According to PET-OMat-S (machine-learned potential), zinc-blende ZnS in F-43m (-0.5% biaxial strain in the (111) plane) has an atomic volume of 20.1 Å³ per atom. In experiments on unstrained ZnS (F-43m), the volume is 20.51 Å³/atom (diffraction).

At the PBEsol level, SrCaTiZrO<sub>6</sub> in F-43m, no. 216 shows an atomic volume of 12.7 Å³ per atom.

At the SevenNet-0 (machine-learned potential) level, Mn<sub>2</sub>STe in P2<sub>1</sub>/m, no. 11 (-1.6% [001] uniaxial strain) shows an atomic volume of 20.4 Å³ per atom.

According to PBE, Ca2CdGe in Fmmm has an atomic volume of 25.8 Å³ per atom.